Computed values

1. Cd3 Sn1 (No. 123), same cell size and shape as In<sub>3</sub>Sn: HSE06 (remark: doubtful) D(E) averaged from about 0.2 eV below to about 0.2 eV above E<sub>F</sub> 0.492 states/eV per atom, average band velocity magnitude at E<sub>F</sub> 10.72 10⁵ m/s
2. In3 Sn2 (No. 164): SOGGA11 D(E) averaged from about 0.2 eV below to about 0.2 eV above E<sub>F</sub> 0.492 states/eV per atom, elastic stiffness coefficient c<sub>11</sub> 44.71 GPa, elastic stiffness coefficient c<sub>12</sub> 47.97 GPa, elastic stiffness coefficient c<sub>13</sub> 42.87 GPa, elastic stiffness coefficient c<sub>33</sub> 54.95 GPa, elastic stiffness coefficient c<sub>44</sub> 11.06 GPa
3. Mg1 Sn1 Zn1 (No. 186): LDA D(E) averaged from about 0.2 eV below to about 0.2 eV above E<sub>F</sub> 0.258 states/eV per atom
4. SrAuAg (P-6m2): mBEEF D(E) averaged from about 0.2 eV below to about 0.2 eV above E<sub>F</sub> 0.331 states/eV per atom, average band velocity magnitude at E<sub>F</sub> 7.623 10⁵ m/s
5. Cu2 Ge2 Zr1 (No. 139): WC D(E) averaged from about 0.2 eV below to about 0.2 eV above E<sub>F</sub> 0.347 states/eV per atom
6. Ga1 La1 Pd2 (No. 194): PBEsol D(E) averaged from about 0.2 eV below to about 0.2 eV above E<sub>F</sub> 0.505 states/eV per atom, G<sub>H</sub> 34.30 GPa, Hill Young's modulus E<sub>H</sub> 92.13 GPa, elastic stiffness coefficient c<sub>11</sub> 166.1 GPa, elastic stiffness coefficient c<sub>12</sub> 90.23 GPa, elastic stiffness coefficient c<sub>13</sub> 67.13 GPa
7. Al1 Ca1 Zn1 (No. 189): HISS D(E) averaged from about 0.2 eV below to about 0.2 eV above E<sub>F</sub> 0.331 states/eV per atom
8. Re1 W2 (No. 65): vdW-DF-cx D(E) averaged from about 0.2 eV below to about 0.2 eV above E<sub>F</sub> 0.731 states/eV per atom
9. S2 Sc3 Se2 (No. 12), (001) plane strained biaxially by +2%: vdW-DF-C09 D(E) averaged from about 0.2 eV below to about 0.2 eV above E<sub>F</sub> 0.314 states/eV per atom
10. NiSi2 (Fm-3m), +3% uniaxial strain along [110]: BEEF-vdW D(E) averaged from about 0.2 eV below to about 0.2 eV above E<sub>F</sub> 0.306 states/eV per atom, average band velocity magnitude at E<sub>F</sub> 6.817 10⁵ m/s, direction-averaged ω<sub>p</sub> 5.673 eV, mean ρ<sub>0</sub> × λ over crystal directions 12.47 10⁻¹⁶ Ω m², E<sub>strain</sub> 4.482 meV atom⁻¹, uniaxial stress σ (positive in tension) 3.518 GPa; vs observed: unstrained NiSi2 (Fm-3m): plasma energy = 4.6 eV
11. Dy1 Ir1 Si3 (No. 107), +1% uniaxial deformation along [100]: r²SCAN (remark: doubtful: the cells may be in different spin or electronic states, so their differences needn't come from the stated change) D(E) averaged from about 0.2 eV below to about 0.2 eV above E<sub>F</sub> 0.777 states/eV per atom, spin polarisation in the vicinity of the Fermi level -68.77 %, highest spin magnetic moment among all atomic sites 4.568 Bohr magnetons, E<sub>strain</sub> -6.820 meV atom⁻¹, uniaxial stress σ (positive in tension) 1.550 GPa; vs observed: unstrained Dy1 Ir1 Si3 (I4mm): ordered moment = 8.7 μB (for Dy, average moment, incommensurate modulated structure, 161Dy Mossbauer)
12. MgSi2 (R-3m), on the lattice of MgGe2: TM D(E) averaged from about 0.2 eV below to about 0.2 eV above E<sub>F</sub> 0.284 states/eV per atom, average band velocity magnitude at E<sub>F</sub> 7.076 10⁵ m/s
13. D022 TaNi3 (I4/mmm), +1.2% biaxial strain in the (100) plane: r²SCAN D(E) averaged from about 0.2 eV below to about 0.2 eV above E<sub>F</sub> 0.368 states/eV per atom, average band velocity magnitude at E<sub>F</sub> 4.485 10⁵ m/s, E<sub>strain</sub> 2.991 meV atom⁻¹, average in-plane stress (σ<sub>xx</sub> + σ<sub>yy</sub>)/2 (tensile > 0) 3.223 GPa
14. Nb1 W1 (No. 131), same cell size and shape as WMo: r²SCAN D(E) averaged from about 0.2 eV below to about 0.2 eV above E<sub>F</sub> 0.843 states/eV per atom
15. V2Fe (P-3m1): PBEsol D(E) averaged from about 0.2 eV below to about 0.2 eV above E<sub>F</sub> 0.593 states/eV per atom, G<sub>H</sub> 103.7 GPa, Hill Young's modulus E<sub>H</sub> 272.2 GPa, elastic stiffness coefficient c<sub>11</sub> 373.6 GPa, elastic stiffness coefficient c<sub>12</sub> 164.0 GPa, elastic stiffness coefficient c<sub>13</sub> 190.0 GPa
16. WRh (Pmma), +1.2% biaxial strain in the (010) plane: MN15-L D(E) averaged from about 0.2 eV below to about 0.2 eV above E<sub>F</sub> 0.734 states/eV per atom, average band velocity magnitude at E<sub>F</sub> 5.371 10⁵ m/s
17. Al1 Ca1 Ga1 La1 (No. 216): OFR2 D(E) averaged from about 0.2 eV below to about 0.2 eV above E<sub>F</sub> 0.706 states/eV per atom, average band velocity magnitude at E<sub>F</sub> 4.686 10⁵ m/s
18. Mo1 Ru1 Ta1 W1 (No. 99): PBEsol D(E) averaged from about 0.2 eV below to about 0.2 eV above E<sub>F</sub> 0.681 states/eV per atom, average band velocity magnitude at E<sub>F</sub> 3.670 10⁵ m/s, G<sub>H</sub> 119.9 GPa, Hill Young's modulus E<sub>H</sub> 315.3 GPa, elastic stiffness coefficient c<sub>11</sub> 441.6 GPa, elastic stiffness coefficient c<sub>12</sub> 219.7 GPa
19. Mo1 Nb2 S6 (No. 148): optB88-vdW D(E) averaged from about 0.2 eV below to about 0.2 eV above E<sub>F</sub> 0.577 states/eV per atom
20. S1 Sc4 Se3 (No. 221): r²SCAN (remark: doubtful: the k-mesh, or the interpolation on it, may be too coarse) D(E) averaged from about 0.2 eV below to about 0.2 eV above E<sub>F</sub> 0.573 states/eV per atom
21. Al3 Cd1 Ge2 La3 (No. 189): HSE06 D(E) averaged from about 0.2 eV below to about 0.2 eV above E<sub>F</sub> 0.276 states/eV per atom
22. Mo1 Ru3 Ti4 (No. 123): vdW-DF-C09 D(E) averaged from about 0.2 eV below to about 0.2 eV above E<sub>F</sub> 0.615 states/eV per atom
23. Ag2 Zn1 (No. 139): LAK D(E) averaged from about 0.2 eV below to about 0.2 eV above E<sub>F</sub> 0.271 states/eV per atom, average band velocity magnitude at E<sub>F</sub> 11.90 10⁵ m/s
24. LaHfCu2 (P4/mmm): HSE06 D(E) averaged from about 0.2 eV below to about 0.2 eV above E<sub>F</sub> 0.814 states/eV per atom, average band velocity magnitude at E<sub>F</sub> 4.376 10⁵ m/s